DFT results

| Formula | Symmetry | Theory | Remark | Result | experiment |
|---|---|---|---|---|---|
| InScO₃ | #156 | SevenNet-0 (machine-learned potential) | - | C11 226.3 GPa; C12 139.7 GPa; C13 70.79 GPa; C33 162.7 GPa; C44 46.30 GPa | - |
| ordered Hf₀.₂₅Zr₀.₅Ti₀.₂₅Se₂ | #121 | MACE-MPA-0 (machine-learned potential) | - | C11 98.05 GPa; C12 84.74 GPa; C13 44.26 GPa; C33 104.8 GPa; C44 -25.72 GPa | - |
| KScTi₂O₆ | #123 | MACE-MPA-0 (machine-learned potential) | - | C11 288.0 GPa; C12 127.8 GPa; C13 101.1 GPa; C33 401.3 GPa; C44 -0.02 GPa | - |
| SrNb₃S₆ | #160 | MACE-MPA-0 (machine-learned potential) | - | C11 160.5 GPa; C12 68.16 GPa; C13 33.88 GPa; C33 162.8 GPa; C44 -12.78 GPa | - |
| MgGeSi₂N₄ | #82 | PET-OMat-S (machine-learned potential) | - | C11 257.7 GPa; C12 100.7 GPa; C13 134.2 GPa; C33 154.5 GPa; C44 -411.4 GPa | - |
| Co2PtNiAs2 | P-62m | PET-OMat-S (machine-learned potential) | - | C11 151.1 GPa; C12 248.5 GPa; C13 138.9 GPa; C33 158.1 GPa; C44 -63.09 GPa | - |
| rhombohedral LaAlO3 | R-3c | r²SCAN | - | C11 243.6 GPa; C12 244.7 GPa; C13 91.68 GPa; C33 429.0 GPa; C44 87.17 GPa | C11 337 GPa (Brillouin scattering and ultrasound), C12 151 GPa (Brillouin scattering and ultrasound), C13 93 GPa (Brillouin scattering and ultrasound), C33 411 GPa (Brillouin scattering and ultrasound), C44 121 GPa (Brillouin scattering and ultrasound) |
| cubic HfH₂ | - | PBE | doubtful: the cell is unstable against strain in DFT | C11 99.18 GPa; C12 174.0 GPa; C44 -33.49 GPa | - |
| MgScGaC2 | P-4m2 | SevenNet-0 (machine-learned potential) | - | C11 112.1 GPa; C12 155.1 GPa; C13 58.83 GPa; C33 225.0 GPa; C44 40.02 GPa | - |
| ordered Rb₀.₅Na₀.₅O₄I | #166 | SevenNet-l3i5+D3(BJ) (machine-learned potential) | - | C11 30.74 GPa; C12 8.22 GPa; C13 6.77 GPa; C33 52.45 GPa; C44 0.68 GPa | - |
| B2 RuTa | #221 | PBE | doubtful: the cell is unstable against strain in DFT | C11 125.3 GPa; C12 316.8 GPa; C44 83.18 GPa | - |
| LiAgO | #216 | MACE-MPA-0 (machine-learned potential) | - | C11 124.3 GPa; C12 47.31 GPa; C44 -155.3 GPa | - |
| cuprite-type Ag₂O | - | PBEsol | - | C11 89.45 GPa; C12 87.30 GPa; C44 -2.07 GPa | - |
| ordered YIn₀.₅Ga₀.₅Se₃ | #164 | PET-MAD-S 1.6 (machine-learned potential) | - | C11 26.95 GPa; C12 65.33 GPa; C13 39.07 GPa; C33 82.85 GPa; C44 12.96 GPa | - |
| body-centered cubic Ag | - | PET-OMat-S (machine-learned potential) | - | C11 84.11 GPa; C12 90.79 GPa; C44 50.91 GPa | - |
| Ni₃MgO₄ | #223 | rigid-ion Morse (force field) | - | C11 368.4 GPa; C12 28.79 GPa; C44 -30.41 GPa | - |
| NiPdCu₂In₂ | #187 | PET-OMat-S (machine-learned potential) | - | C11 22.57 GPa; C12 277.7 GPa; C13 54.11 GPa; C33 229.8 GPa; C44 6.91 GPa | - |
| Cu3Au-type MnPd₃ | - | PBEsol | - | C11 233.0 GPa; C12 159.4 GPa; C44 101.7 GPa; Poisson's ratio (Voigt–Reuss–Hill average) 0.336; longitudinal sound velocity vl (polycrystalline) 5.023 km s⁻¹; polycrystalline shear wave velocity 2.495 km s⁻¹ | - |
| LiNbS₃ | #161 | PBE | doubtful: the cell is unstable against strain in DFT | C11 78.73 GPa; C12 30.61 GPa; C13 28.77 GPa; C33 77.54 GPa; C44 -2.92 GPa | - |
| PbGePAs | #160 | MACE-MPA-0+D3(BJ) (machine-learned potential) | - | C11 51.29 GPa; C12 24.19 GPa; C13 6.63 GPa; C33 53.69 GPa; C44 -6.07 GPa | - |
| AuBi4 | P4/nbm | MACE-MPA-0 (machine-learned potential) | - | C11 79.78 GPa; C12 51.40 GPa; C13 45.51 GPa; C33 56.75 GPa; C44 -1.12 GPa | - |
| Y3CF5 | P-62m | PET-MAD-S 1.6 (machine-learned potential) | - | C11 70.34 GPa; C12 167.6 GPa; C13 -22.53 GPa; C33 218.1 GPa; C44 1.58 GPa | - |
| InTaO₂ | #166 | PET-OMAD-S (machine-learned potential) | - | C11 147.0 GPa; C12 79.09 GPa; C13 -9.03 GPa; C33 11.14 GPa; C44 -4.66 GPa | - |
| rock-salt SnSe | Fm-3m | PBEsol | - | C11 149.4 GPa; C12 10.26 GPa | - |